Calculated properties

## strontium titanate (Pm-3m), on the lattice of SrZrO3
DFT-PBE results
K0: 71 GPa
experiment: unstrained SrTiO3 (cubic perovskite, Pm-3m): bulk modulus = 174 GPa (adiabatic)

## Ir1 Li1 Sc2 (Fm-3m)
DFT (LDA) results
E_form: -0.7 eV per atom

## tantalum (Im-3m)
LAK results
average DOS within approximately ±0.2 eV of the Fermi level: 1.251 states/eV per atom
mean carrier speed at the Fermi energy: 5.824 10⁵ m/s

## ordered InSb0.8As0.2 (R3m), on the lattice of Ga5Sb4As
DFT-PBEsol results
mean nearest-neighbor separation: 2.595 Å
mean distance between the indium site and the 4 closest atoms: 2.612 Å

## Au1 Ga2 Sc1 (Fm-3m)
DFT-PBE results
remark: without LO-TO splitting
maximum zone-center phonon frequency (no LO-TO splitting): 197 cm⁻¹

## ordered VSe1.5Te0.5, atomically thin sheet, on the lattice of Mo2Se3Te
DFT-PBEsol results
remark: doubtful
workfunction: 5.1 eV

## layered lithium nickel oxide (R-3m), -0.75% biaxial strain in the (0001) plane
DFT-PBE results
calculated bandgap energy: 0.0 eV
experiment: unstrained LiNiO2 (R-3m): band gap = 0.4 eV (powder)

## ordered Cd0.5Mg0.375Zn0.125Te (I-4m2), at 1 GPa
HSE06@PBE results
calculated bandgap energy: 2.1 eV

## thallium tellurite (C2/m)
DFT-PBEsol results
mean first-shell distance ⟨R⟩ for the Tl site: 2.786 Å

## ordered In0.5Al0.5N (P3m1), on the lattice of GaAlN2
optB86b-vdW results
electron band mass: 0.22 m0

## Ni1 Si1 Ti1 (F-43m)
DFT-PBEsol results
K0: 173 GPa

## TiFe (Pm-3m)
DFT-PBE results
remark: without LO-TO splitting
maximum zone-center phonon frequency (no LO-TO splitting): 243 cm⁻¹

## Pt1 Ru1 (P4/mmm), on the lattice of FeRu
DFT-PBE results
lowest optical phonon frequency at Γ (imaginary shown as negative): 241.3 cm⁻¹

## Ge2 Ru6 Si1 (P-6), +1% biaxial strain in the (0001) plane
PET-OMAD-S (machine-learned potential) results
energy difference ΔE with respect to the unstrained lattice: 3.137 meV per atom
average in-plane normal stress (+ tensile, − compressive): 3.536 GPa

## N6 Nb5 Ti1 (R32)
DFT (LDA) results
volume: 10 Å^3/atom

## Ag2 Cu8 Ta1 Y1 (R3m), -2% biaxial strain in the (0001) plane
SevenNet-l3i5 (machine-learned potential) results
energy difference ΔE with respect to the unstrained lattice: 7.202 meV per atom
average in-plane normal stress (+ tensile, − compressive): -4.157 GPa

## CaZn2P2 (P-3m1)
DFT-PBEsol results
unit cell dimension a: 3.986 Å
cell parameter along the c axis: 6.733 Å
ρ_calc: 4.171 g/cm3
mean nearest-neighbor separation: 2.506 Å
distance from zinc to the closest atom in its first coordination shell: 2.408 Å
longest Zn–neighbour distance in the first coordination sphere: 2.503 Å
experiment: a = 4.038, c = 6.836 Å (trigonal P-3m1 Zintl phase, powder X-ray diffraction refinement)

## ordered MoS0.5Se1.5 (P-3m1), +1.5% biaxial strain in the (0001) plane
SevenNet-l3i5+D3(BJ) (machine-learned potential) results
energy difference ΔE with respect to the unstrained lattice: 5.597 meV per atom
average in-plane normal stress (+ tensile, − compressive): 2.988 GPa

## O4 Sn3 Zn1, atomically thin sheet
DFT-r2SCAN results
remark: doubtful
electron affinity (EA): 2.7 eV

## TiZn (R-3m)
PW91 results
average DOS within approximately ±0.4 eV of the Fermi level: 0.927 states/eV per atom
energy per atom referenced to the CsCl-type structure: 148.4 meV per atom
polycrystalline shear modulus in the Voigt-Reuss-Hill approximation: 35.13 GPa
modulus of elasticity (Hill average): 94.19 GPa
vt (polycrystal): 2.431 km/s
Debye temperature derived from elastic moduli: 323.8 K

## Ba2BiTaO6 (R-3), +1.6% biaxial strain in the (0001) plane, other dimensions held
DFT-r2SCAN results
energy difference ΔE with respect to the unstrained lattice: 7.937 meV per atom
average in-plane normal stress (+ tensile, − compressive): 4.837 GPa

## ordered Hf0.75Zr0.25Se0.75S0.25Te (Cm), -0.8% uniaxial strain along [010]
DFT (LDA) results
average DOS within approximately ±0.4 eV of the Fermi level: 0.238 states/eV per atom

## β-silicon carbide, +2.4% uniaxial strain along [001]
PET-OMat-S (machine-learned potential) results
energy difference ΔE with respect to the unstrained lattice: 6.165 meV per atom
uniaxial stress (+ tensile, − compressive): 7.982 GPa

## Cu3 Pd3 Sn2 (R-3m)
DFT-r2SCAN results
unit cell dimension a: 4.372 Å
cell parameter along the c axis: 21.85 Å
ρ_calc: 10.29 g/cm3
mean nearest-neighbor separation: 2.653 Å
distance from palladium to the closest atom in its first coordination shell: 2.659 Å
longest Pd–neighbour distance in the first coordination sphere: 3.112 Å

## magnesium hafnate (Cm), on the lattice of CdHfO3
DFT-PBE results
electron band mass: 0.41 m0

## Co1 Mn1 Ni6 (P4/mmm)
DFT-PBEsol results
C13: 170.1 GPa
C33: 301.6 GPa
C44: 145.0 GPa
largest local magnetic moment (spin contribution): 3.224 μB
Poisson's ratio (Hill): 0.288
polycrystalline longitudinal sound velocity: 6.246 km/s

## In1 N4 Y3 (I4/mmm)
DFT-PBEsol results
volume: 14 Å^3/atom

## ordered Sn0.25Ge0.75 (R3m), -1% biaxial strain in the (11-20) plane
PET-MAD-S 1.6 (machine-learned potential) results
energy difference ΔE with respect to the unstrained lattice: 1.572 meV per atom
average in-plane normal stress (+ tensile, − compressive): -1.007 GPa

## Fe5MnO8 (F-43m)
DFT-PBE results
volume: 11 Å^3/atom

## Zn2HfSnO6 (R3), +0.8% biaxial strain in the (10-10) plane
DFT-r2SCAN results
direction-averaged hole mass mh (harmonic mean): 2.751 m0

## ordered HfVS1.5Se2.5, atomically thin sheet, on the lattice of Hf2Sn2S3Se5
DFT (LDA) results
net magnetization: 0.2 μ_B/atom

## sodium germanate (Cmc21)
DFT-r2SCAN results
electron band mass: 0.43 m0